First-principles data

| Formula | Space group | Case | Method | Remark | Result | expt. |
|---|---|---|---|---|---|---|
| PbSnNi3S2 | R-3m | under biaxial strain of +1% in the (0001) plane | DFT (PBE) | - | density of states within about 0.2 eV of the Fermi level 0.516 states/eV per atom; energy relative to the unstrained cell 0.957 meV/atom; mean in-plane stress, positive in tension 0.924 GPa | - |
| Cd3Zn5O8 | Amm2 | - | DFT (LDA) | doubtful: the gap is so narrow that the bands may be crossed or inverted | theoretical band gap 0.12 eV | - |
| wurtzite zinc telluride | P63mc | external pressure of 6 GPa | DFT (PBEsol) | - | lattice constant a 4.142 Å; lattice constant c 6.842 Å; density 6.305 g/cm³; mean distance to the nearest neighbour 2.546 Å; shortest distance from Zn to its first shell of neighbours 2.546 Å; longest distance from Zn to its first shell of neighbours 2.548 Å | ZnTe (hexagonal high-temperature form, P63mc) at ambient pressure: a = 4.31, c = 7.09 Å (high-temperature form, above 430 C); ZnTe (zincblende, F-43m) at ambient pressure: density 5.65 g/cm³ (300 K) |
| Ni2Cu5 | R-3m | -1.2% biaxial strain in the (0001) plane | MEAM (force field) | - | energy relative to the unstrained cell 3.482 meV/atom; mean in-plane stress, positive in tension -4.180 GPa | - |
| Ca3PF3 | Pm-3m | - | DFT (PBE) | - | formation energy -2.67 eV per atom | - |
| Sn3Y | Pm-3m | - | DFT (LDA) | - | longitudinal speed of sound in a polycrystal 3.647 km/s; transverse speed of sound in a polycrystal 1.736 km/s; elastic Debye temperature 200.5 K | Debye temperature 210 K (calorimetric) |
| altaite (lead telluride) | - | under biaxial strain of +2.4% in the (111) plane, other dimensions fixed | PET-OMat-S (machine-learned potential) | - | energy relative to the unstrained cell 10.01 meV/atom; mean in-plane stress, positive in tension 1.773 GPa | - |
| ZnCdO2 | Pmc21 | +0.5% strain applied along the [100] axis | DFT (PBE) | - | longest distance from Cd to its first shell of neighbours 2.255 Å; mean transverse strain -0.176 % | - |
| NbTaNa2S6 | P4/m | external pressure of 6 GPa | DFT (PBE) | - | volume 19.3 Å³ per atom | - |
| ZnCdSe2 | P3m1 | - | PET-OMAD-S (machine-learned potential) | - | volume 25.2 Å³ per atom | - |
| NbTaN2 | Imm2 | - | DFT (PBE) | - | density 11.45 g/cm³; mean distance to the nearest neighbour 2.226 Å; lattice constant a 2.913 Å; lattice constant b 2.915 Å; lattice constant c 10.31 Å; mean distance from the N site to its 6 nearest neighbours 2.239 Å | - |
| Cu2PdAuCe4 | Pmmm | - | MACE-MPA-0 (machine-learned potential) | - | volume 21.5 Å³ per atom | - |
| Sc2GaN3 | Immm | on the lattice of Sc2InN3 | DFT (PBE) | - | bulk modulus 130 GPa | - |
| ZnSnO2 | P4mm | - | PBE+D3(BJ) | - | density of states within about 0.4 eV of the Fermi level 0.121 states/eV per atom | - |
| In2CuSn | Fm-3m | - | DFT (PBE) | without LO-TO splitting | highest zone-center phonon frequency 94 cm⁻¹ | - |
| fluorite-type cobalt disilicide | Fm-3m | - | DFT (LDA) | - | density of states at the Fermi level 0.333 states/eV per atom; mean Fermi velocity 7.707 10⁵ m/s; shear modulus (Hill average) 75.57 GPa; Young's modulus (Hill average) 201.8 GPa; elastic constant C11 274.3 GPa; elastic constant C12 169.0 GPa | Young's modulus 160 GPa, C11 225 GPa (single crystal, 298 K, ultrasonic), C12 138 GPa (single crystal, 298 K, ultrasonic) |
| Ti2InCsO6 | I-42m | external pressure of 4 GPa | GLLB-SC | - | mean electron effective mass 0.51 electron masses | - |
| W3NbS7Se | P3m1 | -0.8% strain applied along the [11-20] axis | r2SCAN+D3(BJ) | - | lattice constant a 3.222 Å; lattice constant c 24.81 Å; density 7.093 g/cm³; mean distance to the nearest neighbour 2.427 Å; shortest distance from S to its first shell of neighbours 2.403 Å; longest distance from S to its first shell of neighbours 2.447 Å | - |
| TiAl2MgO6 | R-3 | - | revPBE | - | volume 10.4 Å³ per atom | - |
| WTaAs2 | Pmm2 | -1% strain applied along the [001] axis | DFT (r2SCAN) | - | density of states within about 0.2 eV of the Fermi level 0.372 states/eV per atom; mean Fermi velocity 4.710 10⁵ m/s | - |
| SiC | Imm2 | - | DFT (PBEsol) | - | bulk modulus 199 GPa | SiC (phase not stated): bulk modulus 224 GPa |
| InAlAg2Te4 | I-4 | under biaxial strain of -0.8% in the (001) plane | HSE06@PBE | - | theoretical band gap 1.42 eV | - |
| α-quartz silica | - | under biaxial strain of -4.5% in the (0001) plane, other dimensions fixed | DFT (PBEsol) | - | energy relative to the unstrained cell 16.16 meV/atom; mean in-plane stress, positive in tension -4.455 GPa | - |
| Sn4S7Se | R3m | +1% strain applied along the [0001] axis | DFT (PBE) | - | mean electron effective mass 0.44 electron masses | - |